DFT results

Compound	Symmetry	Case	Theory	Remark	Result	experimental value
alpha-Si3N4	P31c	+1.6% biaxial strain in the (10-10) plane	GFN1-xTB (tight binding)	-	elastic strain energy 6.239 meV per atom; mean in-plane normal stress in the tension-positive convention 5.393 GPa	-
3R-MoS2	R3m	-	PBE+D3(BJ)	-	calculated smallest valence-to-conduction band gap at the same k-point 1.774 eV	-
PtZrS2Se2	-	2D sheet, +1.5% in-plane uniaxial strain perpendicular to the shortest lattice vector	PBE	doubtful	E_vac − E_VBM 5.36 eV	-
zinc-blende AlP	F-43m	-2% biaxial strain in the (110) plane	PBEsol	-	calculated band gap 1.15 eV	unstrained AlP (F-43m): band gap 2.45 eV (300 K, indirect)
tetragonal ZrBa2Te4	I4/mmm	-	PET-OMat-S (machine-learned potential)	-	Hill shear modulus 12.67 GPa; Hill Young's modulus EH 33.98 GPa; C11 65.31 GPa; C12 16.25 GPa; C13 23.25 GPa; C33 65.05 GPa	-
rhombohedral ordered AlSb0.2As0.8	R3m	-	GFN1-xTB (tight binding)	without LO-TO splitting	highest Γ-point phonon frequency 408 cm⁻¹	-
19H-SiC	-	-	PBEsol	-	me* 0.41 mₑ	SiC (α, wurtzite, P63mc): electron mass 0.6 m_e
orthorhombic SiO2	Pna21	-	PBEsol	-	lattice parameter along the a axis 5.103 Å; lattice parameter c 5.059 Å; density ρ 2.187 g/cm³; nearest-neighbor distance averaged over all atoms 1.620 Å; min. O–1NN distance 1.619 Å; d_max from O to its first coordination shell 1.621 Å	SiO2 (phase not stated): density 2.65 g/cm³ (crystalline)
β-AgI	P63mc	hexagonal wurtzite as starting point	GFN1-xTB (tight binding)	-	calculated smallest valence-to-conduction band gap at the same k-point 2.673 eV	band gap 2.8 eV (wurtzite, 300 K)
Ag2Se	I4/mmm	-	PBE	-	lowest optical phonon frequency at Γ (imaginary shown as negative) 42.91 cm⁻¹	-
cubic ordered Rb4Sn0.5Ge0.5S4	F-43m	+0.5% uniaxial strain parallel to [001]	PBEsol	-	volume 32.4 Å3/atom	-
rhombohedral ordered Sn0.25Ge0.75	R3m	-1% (0001) biaxial strain	PBEsol	doubtful: the k-mesh, or the interpolation on it, may be too coarse	electronic density of states near the Fermi level (within about 0.2 eV) 0.067 states/eV per atom	-
tetragonal MoHf2Si6	I4/mmm	-	r2SCAN	-	density ρ 7.642 g/cm³; nearest-neighbor distance averaged over all atoms 2.635 Å; lattice parameter along the a axis 3.230 Å; lattice parameter c 25.89 Å; average distance from the Hf site to its 10 nearest neighbors 2.831 Å	-
orthorhombic Sc2Ca2O5	Ima2	-	PBE	-	formation energy from the elements -3.21 eV/atom	-
trigonal B2NSb	P3m1	-	rev-vdW-DF2	-	formation energy from the elements 0.73 eV/atom	-
trigonal Mg5CoO6	P3m1	-	LDA	doubtful: it includes the strain energy of another functional's geometry	formation energy from the elements -2.55 eV/atom	-
rock-salt SrSe	-	at a pressure of 2 GPa	r2SCAN	-	lattice parameter along the a axis 6.193 Å; density ρ 4.659 g/cm³; nearest-neighbor distance averaged over all atoms 3.096 Å; min. Sr–1NN distance 3.096 Å; d_max from Sr to its first coordination shell 3.096 Å; volumetric strain -3.995 %	SrSe (Fm-3m) at ambient pressure: density 4.54 g/cm³; SrSe (cF8, Fm-3m) at ambient pressure: a = 6.23 Å
orthorhombic InMo2Zr2Te8	Imm2	+0.5% (001) biaxial strain	MACE-MPA-0 (machine-learned potential)	-	elastic strain energy 0.315 meV per atom; mean in-plane normal stress in the tension-positive convention 0.341 GPa	-
cubic ZnCuAs	F-43m	+1% (001) biaxial strain	PBE	-	volume 17.6 Å3/atom	-
rhombohedral CoIr	R-3m	+1.2% uniaxial strain parallel to [0001]	PBEsol	-	net spin moment 0.00 Bohr magnetons per atom	-
monoclinic GaAgLa4O8	C2/m	-	PBE	-	calculated smallest valence-to-conduction band gap at the same k-point 1.639 eV	-
RuGa3	P42/mnm	-	vdW-DF-cx	-	volume 17.8 Å3/atom	volume 17.56 Å³/atom (diffraction)
monoclinic AlB7N6Sb2	Pm	-	optB88-vdW	-	electronic density of states near the Fermi level (within about 0.4 eV) 0.135 states/eV per atom	-
Ta3W3N4	P4mm	-0.5% uniaxial strain along [110]	PBEsol	-	electronic density of states near the Fermi level (within about 0.2 eV) 0.284 states/eV per atom; elastic strain energy 0.633 meV per atom; uniaxial stress (tension positive) -3.424 GPa	-
tetragonal ordered Cd0.5Zn0.5O	P4/mmm	-	WC	doubtful	electronic density of states near the Fermi level (within about 0.2 eV) 0.051 states/eV per atom	-
rhombohedral Pb3P2O8	-	+3% biaxial (11-20) strain at constant perpendicular cell length	HSE06@PBE	-	calculated smallest valence-to-conduction band gap at the same k-point 4.572 eV	-
antiperovskite SnSr3O	-	-	PBEsol	-	volume 26.5 Å3/atom	-
orthorhombic ordered CsPbBr2.5I0.5	Cmmm	-	PET-OMat-S (machine-learned potential)	without LO-TO splitting	highest Γ-point phonon frequency 144 cm⁻¹	-
Ir4GeSi	R-3m	-	PBEsol	-	electronic density of states near the Fermi level (within about 0.2 eV) 0.872 states/eV per atom	-
hexagonal BiGa	P63/mmc	-	PBE	doubtful: it includes the strain energy of another functional's geometry	formation energy from the elements 0.15 eV/atom	-
orthorhombic CoNaKF4	Fmm2	-	PBE+U	-	net spin moment 0.00 Bohr magnetons per atom	-
rhombohedral CdCl2	R-3m	+2% (0001) biaxial strain	PBE+D3(BJ)	-	lattice parameter along the a axis 3.935 Å; lattice parameter c 17.11 Å; density ρ 3.981 g/cm³; nearest-neighbor distance averaged over all atoms 2.670 Å; min. Cl–1NN distance 2.670 Å; d_max from Cl to its first coordination shell 2.670 Å	unstrained CdCl2 (C19, R-3m): density 4.047 g/cm³; unstrained CdCl2 (hexagonal, R-3m): a = 3.854, c = 17.46 Å